At the PBE+D3(BJ) level, ZnSnO2 (P21/m) (at 9 GPa) shows a volume per atom of 13.3 Å^3/atom.

According to DFT (PBEsol), Al2Cu2Ti3 (I4mm, tetragonal) (-1.5% (001) biaxial strain) has a D(E) averaged from about 0.2 eV below to about 0.2 eV above EF of 0.717 states/eV per atom, a total energy per atom referenced to zero strain of 3.192 meV atom⁻¹ and a half-trace of the in-plane stress tensor (compression negative) of -2.139 GPa.

At the HSE06@PBE level, α-anhydrous magnesium chloride (R-3m, rhombohedral) (+1% (0001) biaxial strain) shows a theoretical energy gap of 6.81 eV. As measured, unstrained MgCl2 (R-3m) has a band gap of 9.2 eV.

According to MACE-MPA-0 (machine-learned potential), rock salt lanthanum mononitride has a vL (polycrystal) of 5.499 km s⁻¹, an isotropic aggregate VS of 3.007 km s⁻¹ and a θD^el of 376.7 K. In experiments on it, the Debye temperature is 300 K (B1, calorimetric, computed per mole of metal atoms only, low-temperature specific heat).

At the DFT (PBEsol) level, Au4In7Sb (Amm2) (at 3 GPa) shows a maximum first-shell Sb–neighbour separation r_max of 2.820 Å and a ΔV/V0 of -3.602 %.

At the r2SCAN meta-GGA level, TiAl (Cmcm) shows a ΔHf of -0.40 eV per atom. As measured, TiAl (P4/mmm) has a formation enthalpy of -72.81 kJ/mol.

At the DFT (PBE) level, In4P2AsSb (Pmm2, orthorhombic) shows a volume per atom of 29.6 Å^3/atom.

According to HSE03, HfPbLa2O6 (R-3, rhombohedral) (+3% (0001) biaxial strain) has a theoretical lowest direct band-gap energy E_dir of 3.340 eV.

According to DFT (PBE), HfZrO4 (P21/m) (-1% biaxial strain in the (010) plane) has a volume per atom of 11.2 Å^3/atom.

According to PET-OMAD-S (machine-learned potential), In7AlP3Sb5 (P3m1) (+1.6% biaxial strain in the (0001) plane) has a total energy per atom referenced to zero strain of 4.146 meV atom⁻¹ and a half-trace of the in-plane stress tensor (compression negative) of 1.365 GPa.

According to DFT-LDA, CdCl2-type nickel dichloride (-1% (0001) biaxial strain) has a volume per atom of 17.6 Å^3/atom. In experiments on unstrained NiCl2 (R-3m), the volume is 20.31 Å³/atom (diffraction).

At the WC level, V4N (Pm-3m, cubic) shows a theoretical energy gap of 0.00 eV.

At the r2SCAN meta-GGA level, defect chalcopyrite CdGa2Se4 (I-4) shows a volume per atom of 26.1 Å^3/atom. In the lab, it shows a volume of 25.28 Å³/atom (diffraction).

At the PET-MAD-S 1.6 (machine-learned potential) level, α-hafnium metal shows a volume per atom of 22.5 Å^3/atom. When Hf (P63/mmc) is measured, the volume is 22.38 Å³/atom (diffraction).

At the PET-OMat-S (machine-learned potential) level, BiSnCuPd (Pmm2, orthorhombic) shows a polycrystalline shear modulus in the Voigt-Reuss-Hill approximation of 22.47 GPa, a Hill-averaged Young's modulus of 61.52 GPa, a ν_VRH of 0.369, a vL (polycrystal) of 3.348 km s⁻¹, an isotropic aggregate VS of 1.526 km s⁻¹ and a θD^el of 184.4 K.

At the DFT (PBEsol) level, NbAl2 (P6/mmm, hexagonal) shows a ΔHf of -0.23 eV per atom.

At the PET-OMat-S (machine-learned potential) level, Zr3HfN4 (P-6m2, hexagonal) shows a polycrystalline shear modulus in the Voigt-Reuss-Hill approximation of 140.1 GPa, a Hill-averaged Young's modulus of 350.3 GPa, an energy per atom referenced to the P-3m1-ordered phase with 25% unlike pairs of -0.077 meV atom⁻¹, a ν_VRH of 0.251, a vL (polycrystal) of 6.933 km s⁻¹ and an isotropic aggregate VS of 3.999 km s⁻¹.

According to PET-OMAD-S (machine-learned potential), Ta3WC2N2 (Cm) (remark: without LO-TO splitting) has a highest optical phonon frequency at Γ of 698 cm-1.

At the DFT (PBEsol) level, TiTa5C6 (Cmmm, orthorhombic) (+1.5% strain along the [100] axis, no transverse cell relaxation) shows a total energy per atom referenced to zero strain of 5.006 meV atom⁻¹ and a uniaxial stress (tension positive) of 10.05 GPa.

At the DFT (PBE) level, Ga4P2AsSb (R3m, rhombohedral) (remark: without LO-TO splitting) shows a highest optical phonon frequency at Γ of 343 cm-1.

According to r2SCAN meta-GGA, C14 Os2Zr (at 3 GPa) has a ΔV/V0 of -1.031 %.

At the DFT (PBE) level, SrZrCu4Si4 (P4mm) shows a ΔHf of -0.33 eV per atom.

According to LDA+U, VCa3Se4 (Pm-3m, cubic) has a hole eff. mass (directional harmonic avg.) of 0.360 m_0 and a largest on-site spin moment of 3.031 μB.

At the DFT-LDA level, InGaNAs (P3m1) (remark: without LO-TO splitting) shows a highest optical phonon frequency at Γ of 553 cm-1.